MnP-type palladium monogermanide(0 1 0) surface, film thickness 7.1 Å; LDA; DOS within ~0.4 eV of EF 0.427 states/eV per atom
HfSeTe in P3m1, isolated sheet, 1-layer-thick film; r²SCAN; work function 4.75 eV
Co3NiSi8 in Pm-3m, neutral Si vacancy (V_{Si}), 24-atom supercell, referenced to the pure elements; WC (remark: doubtful: it includes the strain energy of another functional's geometry); ΔEf 2.58 eV
ordered MgTe0.5Se0.5 in P-4m2; r2SCAN+rVV10; V/N 29.5 Å³/atom
BiSbSTe2 in R3m, isolated sheet, 3-layer-thick film; HSE06; calculated band gap 0.17 eV
ScSbSeTe2 in R3m; PBE+D3(BJ); hole effective mass (harmonic mean over directions) 0.490 m_e
IrPtGeSi in Pmn2_1; MACE-MPA-0 (machine-learned potential) (remark: without LO-TO splitting); maximum zone-center phonon frequency (no LO-TO splitting) 369 cm^-1
ordered Hf0.5Ti0.5TaSi4 in Pm, neutral Ta vacancy (V_{Ta}) (site 1 of 2), 24-atom supercell, referenced to the pure elements; PET-OMat-S (machine-learned potential); ΔEf 1.93 eV
YGaAlN3 in P2_1; PBEsol; CBM effective mass 0.63 m_e
CoFe(11-20) surface in P-6m2, film thickness 7.5 Å; PBEsol (remark: not the ground state); work function 4.17 eV
L10 NiZn(1 1 0) surface in P4/mmm, film thickness 5.8 Å; PBE; surface energy 1.55 J m-2
GaAl2N3 in P3m1; LDA; calculated widest gap in the density of states around EF 2.968 eV; calculated electronic gap between occupied and empty levels 2.968 eV; vs measured: GaAl2N3 (alloy, P63mc): band gap = 4.87 eV (film, optical transmittance and reflectance)
hexagonal close-packed titanium(0001) surface, film thickness 11.5 Å; PBEsol; average nearest-neighbor distance 2.745 Å; film thickness (nucleus to nucleus) 8.955 Å; min. internuclear distance 2.710 Å
ordered Ta0.5Nb0.5As0.5P0.5(0 1 0) surface in Imm2, film thickness 5.1 Å; PBEsol; DOS within ~0.2 eV of EF 0.935 states/eV per atom
Sc5GaN6 in C2/m; vdW-DF2; calculated Eg (direct) 0.589 eV
GeSSe, isolated sheet; PBE; a 3.536 Å; unit-cell parameter b 6.125 Å; separation of the outermost nuclei along the surface normal 3.091 Å
Pt5Cu3Al2 in C2/m; PBEsol; a 4.820 Å; unit-cell parameter b 13.88 Å; unit-cell parameter c 4.440 Å
Se5S4 in P1; PBE+D3(BJ) (remark: doubtful); V/N 23.6 Å³/atom
ordered W0.5Mo0.5SSe in Pm, isolated sheet, 2-layer-thick film; r2SCAN+rVV10 (remark: doubtful); CBM depth below vacuum 5.09 eV
AlGaO3 in R3c; PBE; V/N 9.4 Å³/atom
B1 aluminum nitride(0 0 1) surface, film thickness 8.1 Å; PBE; CBM depth below vacuum 1.25 eV; vs measured: AlN (wurtzite, P63mc): electron affinity = 1.9 eV (298 K)
Si3Ge2Sn(11-20) surface in P3m1, 8.1 Å slab, dangling bonds saturated with H; PBE; slab thickness between the outermost non-H nuclei 6.531 Å; shortest distance between non-H atoms 2.369 Å
CoCu(1 0 0) surface in C2/m, film thickness 16.2 Å; EAM (force field); surface energy 1.71 J m-2
Fe2CoNi(1 1 0) surface in P4/mmm, film thickness 4.1 Å; PBE; average nearest-neighbor distance 2.375 Å; film thickness (nucleus to nucleus) 2.200 Å; min. internuclear distance 2.366 Å
ordered Ga0.5Al0.5P in Cm; PET-OMAD-S (machine-learned potential); V/N 20.3 Å³/atom
hexagonal gadolinium chloride; PET-OMat-S (machine-learned potential); ΔHf -2.46 eV per atom; vs measured: formation enthalpy = -245.5 kcal/mol (298 K)
Ag3ClBr2 in P-3m1, Hg-for-Ag substitution (Hg_{Ag}) (next to 3 Br and 3 Cl), 1 of 12 replaced; PBE; substitutional energy 0.52 eV
Ta2VB6 in R-3m; PBEsol; DOS within ~0.4 eV of EF 0.396 states/eV per atom
GST124 in R3m, I-for-Te substitution (I_{Te}) (next to 3 Sb), 1 of 16 replaced; PBE; calculated widest gap in the density of states around EF 0.230 eV; calculated electronic gap between occupied and empty levels 0.000 eV
NaI, (110) film, about 11 Å thick, with Ag for the outermost Na; PBEsol; ionization potential (IP) 6.26 eV
ZrGa2-type TiAl2(1 0 0) surface, film thickness 5.9 Å; LDA (remark: doubtful: it includes the strain energy of another functional's geometry); surface energy 2.01 J m-2
Ga5P3As2 in R3m; PBE+D3; calculated widest gap in the density of states around EF 0.849 eV; calculated electronic gap between occupied and empty levels 0.849 eV; vs measured: GaAs0.4P0.6 (alloy, F-43m): band gap = 2.1 eV (300 K)